Compound & Symmetry & Case & Theory & Volume [Å³ per atom] & experiment \\
\hline
hexagonal GaInO5Zn2 & P63/mmc & +1.5% biaxial strain in the (0001) plane & PET-OMat-S (machine-learned potential) & 12.5 & - \\
WMoTe4 & P-6m2 & -1.5% biaxial strain in the (0001) plane & rev-vdW-DF2 & 24.8 & - \\
TiNbGe2Si2 & F222 & -2% uniaxial strain along [010] & PET-MAD-S 1.6 (machine-learned potential) & 14.9 & - \\
rock-salt InN & Fm-3m & - & DFT (LDA) & 12.4 & InN (P63mc): volume = 15.39 Å³/atom (diffraction) \\
cubic perovskite O3PbTi & - & - & AM05 & 12.2 & O3PbTi (P4mm): volume = 12.63 Å³/atom (diffraction) \\
orthorhombic HfO8Si2Sn & Immm & - & DFT-PBE & 10.3 & - \\
hexagonal C6Sn & P6/mmm & - & DFT-PBE & 17.2 & - \\
Zr4CAs4 & I4/mmm & at 3 GPa & MACE-MPA-0+D3(BJ) (machine-learned potential) & 24.5 & - \\
HfZr2S6 & Immm & - & DFT (LDA) & 19.3 & - \\
rhombohedral ordered LiTa0.5Nb0.5O3 & R3 & +2.25% biaxial strain in the (11-20) plane & DFT-PBEsol & 10.8 & - \\
tetragonal ordered Hf0.25Zr0.25Ti0.5O2 & I-4 & -2.4% biaxial strain in the (001) plane & DFT-PBE & 10.6 & - \\
tetragonal Al2NiRu & P4/mmm & -1% biaxial strain in the (110) plane & PET-MAD-S 1.6 (machine-learned potential) & 12.4 & - \\
trigonal SZn & P3m1 & +1.2% biaxial strain in the (0001) plane & DFT-PBE & 20.5 & unstrained SZn (4-layer polytype, P63mc): volume = 19.81 Å³/atom (diffraction) \\
rocksalt SnTe & - & - & WC & 31.1 & volume = 31.11 Å³/atom (diffraction) \\
trigonal Ge2Pd3Pt2Sn3 & P3m1 & at 4 GPa & optB88-vdW & 20.6 & - \\
rhombohedral C2HfNb & R-3m & - & DFT-PBE & 11.9 & - \\
KScO2 & R-3m & +1.5% uniaxial strain along [1-100] & DFT-PBEsol & 13.6 & - \\
K2TaBiO6 & P4/mmm & - & DFT (LDA) & 13.5 & - \\
cubic Ga2Ni6Pr3 & Im-3m & - & DFT-PBE & 17.1 & - \\
Al3NPAs & P3m1 & - & DFT-PBE & 18.0 & - \\
monoclinic ordered Sc0.25Al0.75N & Cm & Cm order with 46% unlike pairs & DFT-PBE & 11.6 & - \\
β-Ga2O3 & C2/m & +2% biaxial strain in the (001) plane & MACE-MPA-0 (machine-learned potential) & 11.3 & unstrained Ga2O3 (C2/m): volume = 10.44 Å³/atom (273 K, diffraction) \\
hexagonal C2Fe3Ge & P63/mmc & - & DFT-PBEsol & 9.6 & - \\
rhombohedral Ge3N8Zr3 & R3 & -1% biaxial strain in the (0001) plane & DFT-PBEsol & 12.3 & - \\